Simulation summary

According to r2SCAN, intermetallic Y2Mg3Ag2 (C2/m) has a L* value of 83, a redness (a*) of 1, a CIELAB b* of 3 and a CIELAB chroma of 3.
According to r2SCAN, zircon-type DyVO4 (remark: 4f levels left out) has a theoretical minimum direct band gap of 3.34 eV. In experiments on DyVO4 (I41/amd), the band gap is 3.65 eV (powder, diffuse reflectance).
At the r2SCAN level, intermetallic Hf3VFe8 (R3m) shows a worst-axis ρ0λ of 19.8 ×10⁻¹⁶ Ω m² and a spin polarization of the current of 52 %.
At the r²SCAN+rVV10 level, CrTaTe4 (chromium tantalum telluride) (C2/m) shows a formation energy from the elements of -0.4 eV atom⁻¹.
At the r2SCAN level, Sc2IrSi2 (scandium iridium silicide) (C2/m) shows a formation energy from the elements of -1.1 eV atom⁻¹.
At the r2SCAN level, BiCuZrS4 (bismuth copper zirconium sulfide) (Imma) shows a slope of Eg versus pressure of -45.5 meV/GPa, a theoretical band-gap deformation potential dE_g/d ln V of 3.20 eV, a theoretical hydrostatic deformation potential of the lowest direct gap (dE/d ln V) of 3.41 eV and an incompressibility K of 70.3 GPa.
At the r2SCAN level, intermetallic TiTa6Ru5 (Cmmm) shows an average interband contribution to Im(ε) in the 800–2500 nm range of 52.
According to r2SCAN, Cu3Sn (I4/mmm) has an interband ε2 at 3 eV of 7.6 and an interband ε2 at 5 eV of 7.6.